Compound, Symmetry, Case, Method, Mean atomic volume [Å3/atom], measured
Gd₂Au₂GaP, "P-6m2, No. 187", at a pressure of 8 GPa, PET-OMat-S (machine-learned potential), 19.7, -
Fe₉Pt₂Pd, "P4/mmm, No. 123", -, EAM (force field), 12.2, -
BaMnPbSb, "Imm2, No. 44", -, PBE, 31.8, -
2H-WSe2, P63/mmc, -, PBE+D3(BJ), 19.8, volume = 20.15 Å³/atom (diffraction)